The (100) surface of cesium lead bromide (#63) (t_film = 4.5 Å) was studied in DFT (LDA), where its ionization potential (IP) equals 6.21 eV. Experimentally, CsPbBr3 (perovskite, Pnma) has an ionisation energy of 5.5 eV (film, ultraviolet photoelectron spectroscopy). The (110) surface of half-Heusler ThRhSb (t_film = 11.7 Å) was studied in DFT-r2SCAN, where its ionization potential (IP) equals 3.56 eV. The (110) surface of Tl5BiTe4 (C2/m) (8.8 Å film) was studied in DFT-HSE06, where its ionization potential (IP) equals 4.78 eV. Within DFT (LDA), the (100) surface of Pb3Sn2Se2Te3 (#12) (t_film = 12.8 Å) is found to have an ionization potential (IP) of 4.47 eV.